Calculations on Ti4As3 [I-43d] with DFT-r2SCAN yield a rigidity modulus of 77 GPa and an elastic modulus of 196 GPa.
With DFT-r2SCAN, we obtain for zinc-blende indium nitride a mean atomic volume of 15.6 Å^3/atom. Measurements on InN (P63mc) find a volume of 15.39 Å³/atom (diffraction).
Calculations on Th₂Tc₃Co [C2/m, monoclinic] (double counting: fixed, kelvin: 600) with PBEsol+DMFT at 600 K with a fixed double counting yield a relative DMFT spectral weight of the magnetic ions at the poorer gap edge (taken as 0 for no gap or a gap set by a wide band) of 0.00 %.
Calculations on CsTaSeS2 [Cmc21] with r²SCAN+rVV10 yield a mean atomic volume of 28.4 Å^3/atom.
Calculations on LaCmAu2 [Pnma] with DFT-r2SCAN yield a formation energy of -0.85 eV atom⁻¹.
Calculations on CrIr₂O₇ [C2/c, monoclinic] with r²SCAN+rVV10 yield a mean atomic volume of 10.1 Å^3/atom.
Calculations on CoSnSi2 [P4/mbm] with DFT-r2SCAN yield a mean atomic volume of 20.0 Å^3/atom.
Calculations on CsFe₂P₄ [Fddd, orthorhombic] with DFT-r2SCAN yield a formation energy of -0.17 eV atom⁻¹.